Computed values

DFT (LDA) run on Pb2SSe (space group R-3m), neutral Se-on-Pb antisite, 28-atom cell finished: computed largest eigenvalue gap in the neighborhood of the Fermi level = 0.379 eV, computed HOMO-LUMO energy gap ΔEHL = 0.379 eV [experiment: undoped PbS0.5Se0.5 (alloy, Fm-3m): band gap 0.33 eV (300 K)]
HSEsol run on Mo₂S₃Se (space group #156), neutral S_Se defect, 24-atom supercell finished: computed largest eigenvalue gap in the neighborhood of the Fermi level = 1.244 eV, computed HOMO-LUMO energy gap ΔEHL = 1.244 eV [experiment: Mo2S3Se (alloy, P63/mmc): optical gap 1.79 eV (1 layer, photoluminescence)]